{"compound": "rocksalt TiN", "space_group": "Fm3̄m", "method": "DFT-r2SCAN", "bulk modulus B_0 [GPa]": 300, "experiment": "bulk modulus = 318 GPa (rock-salt)"}
{"compound": "orthorhombic KScSn₂O₆", "space_group": "Amm2", "method": "SevenNet-0+D3(BJ) (machine-learned potential)", "volume [Å³/atom]": 13.5}
{"compound": "orthorhombic CaYMn₂O₆", "space_group": "Pmn2₁", "method": "PBE+U", "max. atomic spin moment m_s [μB]": 3.620}
{"compound": "tetragonal Ti₂TaCo₃", "space_group": "P4/mmm", "method": "SevenNet-l3i5 (machine-learned potential)", "ΔH_f [eV/atom]": -0.32}
{"compound": "hexagonal Ba₃SrNb₂O₉", "space_group": "P6₃/mmc", "system": "-1.5% uniaxial deformation along [11̄00]", "method": "DFT-PBEsol", "hole effective mass m_h* harmonically averaged over directions [m0]": 2.381, "strain energy E_s [meV atom⁻¹]": 1.551, "uniaxial stress σ (positive in tension) [GPa]": -1.901}
{"compound": "WTaSi2", "space_group": "P-6m2", "method": "DFT-PBE", "lowest zone-center optical phonon frequency (negative if imaginary) [cm-1]": 127.1}
{"compound": "orthorhombic SrAl₂SnO₆", "space_group": "Imm2", "method": "DFT-PBE", "volume [Å³/atom]": 10.8}
{"compound": "rocksalt NbC", "space_group": "Fm3̄m", "method": "optB86b-vdW", "volume [Å³/atom]": 11.2, "experiment": "volume = 11.16 Å³/atom (diffraction)"}
{"compound": "3C-SiC", "method": "HSE06@PBE", "calculated bandgap [eV]": 2.26, "experiment": "band gap = 2.2 eV (3C, 298 K)"}
{"compound": "YSc2AlN4", "space_group": "C2", "system": "-1.5% biaxial strain in the (100) plane", "method": "DFT-PBEsol", "remark": "doubtful: the gap is so narrow that the bands may be crossed or inverted", "calculated bandgap [eV]": 0.14}
{"compound": "hexagonal MoSeTe", "space_group": "P6̄m2", "method": "DFT-PBEsol", "calculated lowest direct band-gap energy E_dir [eV]": 0.706}
{"compound": "orthorhombic HgZnSTe", "space_group": "Pmm2", "method": "PET-OMat-S+D3(BJ) (machine-learned potential)", "remark": "without LO-TO splitting", "highest Γ-point phonon frequency [cm-1]": 245}